DFT results

Sn4Si3 in R3m by PET-OMat-S (machine-learned potential) -> cell volume per atom 29.1 Å3/atom
Zn$_7$BeSe$_7$Te in P3m1, #156 by PET-OMAD-S (machine-learned potential) -> bulk modulus B$_0$ 62 GPa
CuTlO$_2$ in P$\bar{4}$m2, #115 by r2SCAN -> average DOS within approximately ±0.2 eV of the Fermi level 0.675 states/eV per atom, average electron speed at the Fermi level 1.300 10⁵ m/s, elastic stiffness constant C$_{11}$ 162.8 GPa, elastic stiffness constant C$_{12}$ 121.4 GPa, elastic stiffness constant C$_{13}$ 93.12 GPa, elastic stiffness constant C$_{33}$ 72.85 GPa
delafossite PdCoO$_2$ in R$\bar{3}$m, #166 by PBEsol -> average DOS within approximately ±0.2 eV of the Fermi level 0.196 states/eV per atom, average electron speed at the Fermi level 4.364 10⁵ m/s
La2Zn6SiGe in Amm2 by HISS -> computed energy band gap 0.00 eV
ordered Sc$_{4.5}$Al$_{1.5}$N in P$\bar{3}$m1, #164, -1.5% equibiaxial strain in (0001) by r2SCAN -> unit cell dimension a 6.165 angstrom, c-axis length 7.731 angstrom, calculated density 3.351 g/cm³, nearest-neighbor distance averaged over all atoms 2.371 angstrom, shortest Sc–neighbor distance in the first coordination shell 2.173 angstrom, d$_{max}$ from Sc to its first coordination shell 2.189 angstrom
yttrium monoselenide in P6$_3$mc, #186 by SCAN -> cell volume per atom 31.8 Å3/atom [expt.: YSe (Fm-3m): volume 23.76 Å³/atom (diffraction)]
Pt$_7$Ge in Fm$\bar{3}$m, #225, under uniaxial strain of +2% in the [110] direction by v2-sregTM -> average DOS within approximately ±0.2 eV of the Fermi level 1.075 states/eV per atom